DFT results

Ge2 Ni1 Ti1 [P4/nmm, No. 129] / r2SCAN+rVV10 / E_form -0.47 eV/atom
Al7 As4 P3 [R3m, No. 160], Ge-on-Al substitution (GeAl) (site 2 of 7), site fraction 1/21 / PBEsol+D3 (remark: doubtful: it includes the strain energy of another functional's geometry) / ΔE_sub 1.70 eV
BaLaAuTe3 [Cmcm] / HSE / theoretical largest Eg near the Fermi energy 1.412 eV / theoretical energy of the lowest unoccupied state relative to the highest occupied state 1.412 eV
LaIr4B4 [P42/n], P substituting for B, 1 in 16 / GGA-PBEsol / ΔE_sub 0.51 eV
YSi2 [P6/mmm], Ir substituting for Si, 6.25% Ir / r²SCAN / D(E) averaged from about 0.4 eV below to about 0.4 eV above EF 0.384 states/eV per atom
Er1 Ir2 Si2 [I4/mmm, No. 139], (100) facet, 4.0 Å thick film / HSE / theoretical bandgap 0.00 eV
In4 Ir1 La1 [Pmma, No. 51], (001) facet, 22.3 Å thick film / r²SCAN / D(E) averaged from about 0.2 eV below to about 0.2 eV above EF 0.294 states/eV per atom
Au1 Ni2 Pt2 Sc1 [Imm2, No. 44] / MACE-MPA-0 (machine-learned potential) (remark: doubtful: the cell and its end members may not have kept one structure) / formation energy referenced to the F-43m phases of ScNi4Au and ScPt4Au -64.76 meV per atom
zinc telluride [F-43m, No. 216], (110) facet, 8.6 Å thick film / HSE06@PBE / ionisation energy 5.69 eV; vs experiment: ionisation energy 5.76 eV ((110) face)
UAsTe [P4/nmm], Se substituting for Te, 1 in 8 / rVV10 (remark: doubtful: it includes the strain energy of another functional's geometry) / ΔE_sub -0.74 eV
As4 Hf2 Pd4 Ti1 [P1, No. 1], neutral Pd antisite on the Hf site (PdHf) (15-fold site), supercell size: 33 atoms, reference: pure elements / PET-OMat-S (machine-learned potential) / formation energy 1.78 eV
C1 Ca1 P1 Ru2 [Cmcm, No. 63], (100) facet, 5.7 Å thick film / PET-OMat-S (machine-learned potential) / surface energy γ 1.58 J m-2
Al3 V2 [C2/m, No. 12], neutral Al vacancy (Vac_Al) (12-fold site), 30-atom supercell, V-rich conditions / MS-B86bl (remark: doubtful: it includes the strain energy of another functional's geometry) / formation energy 2.01 eV
tetragonal yttrium niobate [I4_1/a, No. 88], (001) facet, 10.9 Å thick film / HSE12 / theoretical bandgap 5.85 eV; vs experiment: YNbO4 (C2/c): optical gap 4.4 eV (at an unstated temperature, from Tauc plots of transmittance, on a single crystal)
Ni5 Pd1 Se8 [F-43m, No. 216] / MACE-MPA-0 (machine-learned potential) / compression modulus 91 GPa
InGaAsSb [P3m1], (11-20) surface, 8.6 Å film / MACE-MPA-0 (machine-learned potential) / surface energy γ 0.40 J m-2
SrGa4O7 [C2/c], Zn substituting for Ga (site 1 of 2), 1 in 8 / PBEsol+D3(BJ) / total magnetic moment per cell 1 Bohr magnetons / maximum local spin moment 0.396 Bohr magnetons
As1 Br6 K1 Li2 [R-3, No. 148], (11-20) facet, 10.0 Å thick film / HSEsol / theoretical bandgap 3.38 eV
Cu2 Rb2 S4 Ti1 [P4_2/mcm, No. 132], Cd-on-Cu substitution (CdCu), site fraction 1/8 / SOGGA11 (remark: doubtful: it includes the strain energy of another functional's geometry) / ΔE_sub 0.98 eV
TaTe4 [C2/c], Zn substituting for Ta, 1 in 6 / GGA-PBEsol / a-axis length 9.223 Å / cell length b 9.191 Å / c lattice constant 6.906 Å / average of the 8 shortest interatomic distances from the doping site 2.897 Å / change in average atomic volume 1.752 %
Al2 As1 Ga6 Sb7 [Cm, No. 8], Sn-on-Sb substitution (SnSb) (site 2 of 7), 14.3% Sn-doped / r²SCAN / theoretical energy of the lowest unoccupied state relative to the highest occupied state 0.000 eV
Mn1 O6 Sr1 Te1 [P312, No. 149], neutral interstitial O (O_i), supercell of 27 atoms / mTASK / total magnetic moment per cell 9 Bohr magnetons / maximum local spin moment 3.218 Bohr magnetons
Al1 In1 Mg1 O6 Sn1 [R3, No. 146] / MACE-MPA-0 (machine-learned potential) / compression modulus 169 GPa
Nb12 Ta2 Ti1 [I4/m, No. 87] / GGA-PBEsol / D(E) averaged from about 0.4 eV below to about 0.4 eV above EF 1.406 states/eV per atom / G_Hill 39.46 GPa / E_VRH 110.4 GPa / C11 244.0 GPa / C12 162.7 GPa / C13 138.5 GPa